Calculated properties

antiferrodistortive europium titanium oxide, +2.4% isotropic strain within the (001) plane
functional: DFT (LDA)
a-axis lattice constant: 5.497 Å
unit-cell edge length c: 7.657 Å
density: 7.114 g/cm3
mean nearest-neighbor separation: 2.054 Å
distance from oxygen to the closest atom in its first coordination shell: 1.914 Å
longest center-to-vertex distance in the O coordination polyhedron: 1.975 Å
measured: unstrained EuTiO3 (perovskite type, Pm-3m): density 6.952 g/cm³ (X-ray cell volume); unstrained EuTiO3 (tetragonal perovskite, I4/mcm): a = 5.519, c = 7.816 Å (100 K, high-resolution powder x-ray diffraction)

ordered Zr0.5Ti0.5Cu (space group P4mm), +1% isotropic strain within the (001) plane
functional: DFT-PBEsol
a-axis lattice constant: 4.433 Å
unit-cell edge length c: 9.450 Å
density: 7.140 g/cm3
mean nearest-neighbor separation: 2.669 Å
distance from copper to the closest atom in its first coordination shell: 2.591 Å
longest center-to-vertex distance in the Cu coordination polyhedron: 3.168 Å